Simulation summary

SevenNet-0 (machine-learned potential) predicts that LaCoC (space group P21/c) has an average volume per atom of 16.1 Å^3/atom. PET-OMAD-S (machine-learned potential) gives BaRu₂BP (space group No. 107) an average volume per atom of 18.3 Å^3/atom. PET-OMat-S (machine-learned potential) predicts that ScPd2Ga (space group P63/mmc) has an average volume per atom of 17.4 Å^3/atom. In experiments on ScPd2Ga (Fm-3m), the volume is 15.97 Å³/atom (diffraction). PET-OMat-S (machine-learned potential) gives Ca2La2Pd2CuAg (space group Cm) an average volume per atom of 25.6 Å^3/atom. PET-OMAD-S (machine-learned potential) predicts that MgAl₃Sc₂Cd₂ intermetallic (space group No. 71) has an average volume per atom of 19.0 Å^3/atom. MACE-MPA-0 (machine-learned potential) gives TiTa6Nb2 (space group P-3m1) an average volume per atom of 18.1 Å^3/atom. PET-MAD-S 1.6 (machine-learned potential) gives Nb₂Mo₇W₅ intermetallic (space group No. 6) an average volume per atom of 16.1 Å^3/atom. rVV10 predicts that GeAsSe (space group No. 12) has an average volume per atom of 25.9 Å^3/atom. In the lab, GeAsSe (Pnna) shows a volume of 24.94 Å³/atom (diffraction). DFT-PBEsol predicts that Ti₃Se (titanium selenide) (space group No. 63) has an average volume per atom of 15.8 Å^3/atom. DFT-r2SCAN gives Ba₂PbZr₃O₉ (barium lead zirconium oxide) (space group No. 5) an average volume per atom of 14.8 Å^3/atom. DFT-r2SCAN predicts that Cs₂Au₂I₅Br (space group No. 42) has an average volume per atom of 41.4 Å^3/atom. DFT-PBEsol gives AgAu₅Cu intermetallic (space group No. 44) an average volume per atom of 16.2 Å^3/atom. DFT-HSE06 predicts that Na₃Sr₃AsSb₂ (space group No. 189) has an average volume per atom of 30.5 Å^3/atom. r2SCAN+rVV10 gives Rb₂MgI₄ (rubidium magnesium iodide) (space group No. 139) an average volume per atom of 42.7 Å^3/atom. MACE-MPA-0 (machine-learned potential) gives Mg₂Cd₂Te₃Se (space group No. 5) an average volume per atom of 33.7 Å^3/atom. DFT-PBEsol predicts that Ba₂RhAgN (barium rhodium silver nitride) (space group No. 123) has an average volume per atom of 24.3 Å^3/atom. r2SCAN+SOC gives Y₃PdZn₃Si₂ (yttrium palladium zinc silicide) (space group No. 189) an average volume per atom of 19.2 Å^3/atom. r2SCAN+SOC gives ZnSe (space group Cmc21) an average volume per atom of 22.8 Å^3/atom. Measurements on ZnSe (F-43m) find a volume of 22.76 Å³/atom (diffraction). HSE06+D3 predicts that HfZrSSe₃ (space group No. 8) has an average volume per atom of 25.1 Å^3/atom. HSE12 predicts that FePd₃Ni₂ intermetallic (space group No. 10) (remark: doubtful: it relaxed to a cell whose proportions differ from the given one's by over 8%) has an average volume per atom of 13.9 Å^3/atom. DFT-PBEsol predicts that RbKSr₂Bi₂ intermetallic (space group No. 99) has an average volume per atom of 45.5 Å^3/atom. DFT-PBEsol predicts that RhAuSn₂ intermetallic (space group No. 164) has an average volume per atom of 20.3 Å^3/atom. HSE06+D3 predicts that Be3SeS2 (space group C2/m) has an average volume per atom of 16.7 Å^3/atom. DFT-PBEsol gives Cu4Al (space group I4/m) an average volume per atom of 11.8 Å^3/atom. DFT-HSE06 gives Mg₂C₃ (magnesium sesquicarbide) (space group No. 12) an average volume per atom of 10.8 Å^3/atom. MACE-MPA-0 (machine-learned potential) predicts that Mg₂CdZnSe₄ (magnesium cadmium zinc selenide) (space group No. 121) has an average volume per atom of 27.0 Å^3/atom. EAM (force field) gives AuCu intermetallic (space group No. 221) an average volume per atom of 14.5 Å^3/atom. Experimentally, AuCu (P4/mmm) has a volume of 14.39 Å³/atom (diffraction). PET-OMat-S (machine-learned potential) gives PdNiAgIn₂ intermetallic (space group No. 156) an average volume per atom of 18.7 Å^3/atom. DFT-PBEsol predicts that CaRuCoAs₂ (calcium ruthenium cobalt arsenide) (space group No. 119) has an average volume per atom of 16.9 Å^3/atom. DFT-HSE06 gives Rh₃Ni intermetallic (space group No. 69) (remark: doubtful) an average volume per atom of 13.2 Å^3/atom. DFT-HSE06 predicts that Sc₈BiSb₃S₄ (space group No. 42) has an average volume per atom of 21.9 Å^3/atom. DFT-r2SCAN predicts that Pb2Sn2SeSTe2 (space group Pmm2) has an average volume per atom of 30.9 Å^3/atom.